{"formula": "rhombohedral BN", "case": "+2% equibiaxial strain in (0001), other strain components zero", "xc": "r2SCAN+rVV10", "calculated smallest direct gap [eV]": 5.215, "experiment": "BN (hexagonal (h-BN), P63/mmc): smallest direct gap = 6.45 eV (film, doped, 300 K, photocurrent excitation spectroscopy)"}
{"formula": "SrCaZnAs2", "sg": "Cmc21", "case": "+0.8% biaxial strain in the (100) plane", "xc": "DD-r2SCANH", "calculated smallest direct gap [eV]": 1.607}
{"formula": "Sr2GeO4", "sg": "P21/m", "xc": "HSE06 hybrid DFT", "calculated smallest direct gap [eV]": 5.349, "energy relative to the P21/c structure [meV/atom]": 62.92}
{"formula": "Ba2OTe", "sg": "P4/nmm, #129", "xc": "PBEsol+D3", "calculated smallest direct gap [eV]": 1.487, "experiment": "band gap = 2.93 eV (single crystal, optical absorption edge)"}
{"formula": "SnPbS2", "sg": "R-3m", "xc": "SCAN0", "calculated smallest direct gap [eV]": 0.900}
{"formula": "Ca3SeTe2", "sg": "P-3m1", "xc": "HSE06 hybrid DFT", "calculated smallest direct gap [eV]": 3.355}
{"formula": "HfZrGe2O8", "sg": "Cm, #8", "case": "under an applied pressure of 20 GPa", "xc": "DFT (PBEsol)", "calculated smallest direct gap [eV]": 4.372}
{"formula": "ordered CaS0.5Se0.5", "sg": "R-3m, #166", "xc": "HSE06 hybrid DFT", "calculated smallest direct gap [eV]": 3.998}
{"formula": "H4SnAs2F2", "sg": "C2/m, #12", "xc": "HSE06+D3(BJ)", "calculated smallest direct gap [eV]": 1.486}
{"formula": "Ba2ZrSnO6", "sg": "Fm-3m, #225", "case": "under an applied pressure of 1.5 GPa", "xc": "r2SCAN+rVV10", "calculated smallest direct gap [eV]": 5.056, "experiment": "BaZr0.5Sn0.5O3 (alloy, Pm-3m) at ambient pressure: band gap = 4.2 eV (UV-vis diffuse reflectance at room temperature)"}
{"formula": "Cu2ZnGeTe4", "sg": "I-4", "case": "-2% uniaxial strain along [100]", "xc": "HSE06 hybrid DFT", "calculated smallest direct gap [eV]": 0.694}
{"formula": "Y2Ga2AlAs5", "sg": "R3m", "xc": "HSE06 hybrid DFT", "calculated smallest direct gap [eV]": 1.246}